First-principles data

formula  space group  system  functional  result  measured
CdIn5S8  F-43m  -  r²SCAN  formation energy -0.74 eV atom⁻¹  -
silver subfluoride (Ag2F)  P-3m1  -  linear response in PBEsol  electron-phonon mass enhancement parameter λ 0.26  -
As$_7$In$_8$P  #216  -  r2SCAN+rVV10  lattice thermal conductivity along the a axis at 300 K from the Boltzmann transport equation with r2SCAN 26.64 W/m·K; lattice thermal cond. κ$_{latt}$ ∥ b (T = 300 K, r2SCAN, Boltzmann eq.) 26.64 W/m·K; lattice thermal conductivity along [001] at 300 K obtained by solving the BTE with r2SCAN force constants 26.64 W/m·K; Λ$_{50}$ at 300 K (phonon BTE, r2SCAN) 578.1 nm; κ$_L$ (avg., isotopically pure, 300 K, r2SCAN-BTE) 26.75 W/m·K; proportion of heat-carrying phonon scattering due to four-phonon interactions in an r2SCAN BTE calculation at 300 K 26.0 %  -
Ca$_3$LiN$_5$Si$_2$  #15  -  r²SCAN  incompressibility 115 GPa  -
BeCdSe$_2$  #33  -  r²SCAN  magnetization M 0.00 μ_B/atom  -
As$_4$Ga$_4$HgS  #82  temperature: 300, grain: 20  r2SCAN+rVV10  phonon thermal conductivity κ$_{ph}$ in the direction where it is highest, from the Boltzmann equation with r2SCAN at 300 K 4.28 W/m·K; κ$_L$ (avg., isotopically pure, 300 K, r2SCAN-BTE) 4.06 W/m·K; proportion of heat-carrying phonon scattering due to four-phonon interactions in an r2SCAN BTE calculation at 300 K 14.5 %; Λ$_{50}$ at 300 K (phonon BTE, r2SCAN) 127.8 nm; lattice thermal conductivity along the a axis at 300 K from the Boltzmann transport equation with r2SCAN 3.91 W/m·K; lattice thermal cond. κ$_{latt}$ ∥ b (T = 300 K, r2SCAN, Boltzmann eq.) 3.91 W/m·K  -
BaNb$_2$O$_6$Ti$_2$  #139  temperature: 300  Boltzmann equation in r2SCAN  r2SCAN average phonon linewidth-to-frequency ratio at 300 K 1.7 %; coherence fraction κ$_C$/(κ$_P$ + κ$_C$) at 300 K from r2SCAN BTE calculations 5.56 %  -
Al2O3  Pna21  -  r²SCAN  magnetization M 0.00 μ_B/atom  -
Ac$_4$GeSe$_3$  #139  -  r²SCAN  rms electron velocity at the Fermi level 6.81 10⁵ m/s; plasma energy along the a direction 3.92 eV; plasma energy along the b direction 3.92 eV; ħω_p,c 3.43 eV  -
CoLaSi$_3$  #107  -  r2SCAN with the coupling to phonons  r2SCAN Sommerfeld coefficient 6.13 mJ/(mol K²)  -
Nb$_3$S$_6$Ti  #182  -  r2SCAN, with independent particles  film extinction coefficient at 365 nm 1.66; film refractive index at 365 nm 3.12  -
Fe$_{13}$Ir$_3$  #123  -  r²SCAN  V/N 12.5 Å³/atom  -
spinel magnesium orthogermanate  -  -  MPB, on r2SCAN with the gap of HSE06  minimum waveguide pitch (two guides, λ = 532 nm) 1473 nm  -
AlMnO$_5$Si  #58  -  r2SCAN+U  shear modulus of elasticity 75 GPa; Young modulus 191 GPa  -
Cu$_3$HfTe$_4$  #11  -  rev-vdW-DF2  V/N 24.5 Å³/atom  -
lutetia (Lu$_2$O$_3$)  #206  -  G0W0 with spin-orbit coupling  calculated energy gap 5.70 eV  band gap = 5.8 eV (cubic)
BiNbO$_6$Ti  #1  -  r²SCAN  magnetization M 0.00 μ_B/atom  -
BaBiLuO$_6$Sr  #7  -  HSE  calculated energy gap 3.43 eV  -
LaOSn  #129  -  r²SCAN  300 K resistivity of 8-nm-wide square nanowires calculated with the r²SCAN functional 53.5 μΩ-cm  -
Th3N4  R-3m  -  HSE  calculated energy gap 2.39 eV  band gap = 1.7 eV
CaPtTeO6  P312  -  r²SCAN  lattice thermal conductivity along the a axis at 300 K from the Boltzmann transport equation with r2SCAN 18.90 W/m·K; lattice thermal cond. κ$_{latt}$ ∥ b (T = 300 K, r2SCAN, Boltzmann eq.) 18.90 W/m·K; lattice thermal conductivity along [001] at 300 K obtained by solving the BTE with r2SCAN force constants 5.35 W/m·K; Λ$_{50}$ at 300 K (phonon BTE, r2SCAN) 46.7 nm; κ$_L$ (avg., isotopically pure, 300 K, r2SCAN-BTE) 14.62 W/m·K; proportion of heat-carrying phonon scattering due to four-phonon interactions in an r2SCAN BTE calculation at 300 K 3.8 %  -
Cs3AuO  P63/mmc  -  r2SCAN+rVV10  V/N 35.6 Å³/atom  volume = 37.49 Å³/atom (diffraction)
L12 trititanium aluminide  -  -  r²SCAN  mass density 4.27 g/cm3; E$_{hull}$ (compound itself excluded from the hull) 28 meV/atom; DOS at the Fermi level 0.95 per eV per atom  Ti3Al (P63/mmc): density = 4.2 g/cm³
SnSi3O8  Immm  -  r²SCAN  V/N 8.9 Å³/atom  -